| Crystal | Space group | Case | Theory | Result | measured |
|---|---|---|---|---|---|
| lacunar spinel V4GaSe8 | #216 | - | rev-vdW-DF2 | a 10.158 angstrom | a = 10.141 Å (cubic lacunar spinel, powder, 300 K, x-ray diffraction) |
| monoclinic Al4BaSe7 | #7 | - | vdW-DF3-opt2 | atomic volume 26.1 Å3/atom | volume = 25.32 Å³/atom (93 K, diffraction) |
| trigonal lithium strontium hexafluoroaluminate (LiSrAlF6) | #163 | - | r2SCAN+D3 | a 5.041 angstrom; c 10.253 angstrom | a = 5.084, c = 10.21 Å (LiCaAlF6 type) |
| smithsonite (zinc(II) carbonate) | #167 | - | vdW-DF2 | formation energy from the elements -1.53 eV/atom | formation enthalpy = -1.684 eV/atom (298 K) |
| half-Heusler SnIrMn | - | on the r2SCAN structure | RPA | energy required to separate the solid into free neutral atoms 4.61 eV/atom | - |
| orthorhombic zinc selenite (ZnSeO3) | #61 | - | MS2 | formation energy from the elements -1.09 eV/atom | ZnSeO3 (phase not stated): formation enthalpy = -155.9 kcal/mol (298 K) |
| spinel cadmium selenochromite | - | - | rVV10 | atomic volume 23.3 Å3/atom | volume = 22.07 Å³/atom (diffraction) |
| L12 PtFe3 | - | on the r2SCAN structure | RPA | formation energy from the elements -0.24 eV/atom | - |
| trigonal Ni31Si12 | #150 | - | r2SCANh | formation energy from the elements -0.47 eV/atom | formation enthalpy = -1850 kJ/mol |
| Fe4CaSb12 skutterudite | - | - | revPBE+D3 | magnetization M 0.12 Bohr magnetons per atom | - |
| monoclinic Nb2CuTl3Se12 | #14 | - | rVV10 | atomic volume 27.5 Å3/atom | volume = 26.09 Å³/atom (175 K, diffraction) |
| hexagonal Co3CeB2 | #191 | - | AM05 | atomic volume 10.6 Å3/atom | volume = 11.23 Å³/atom (diffraction) |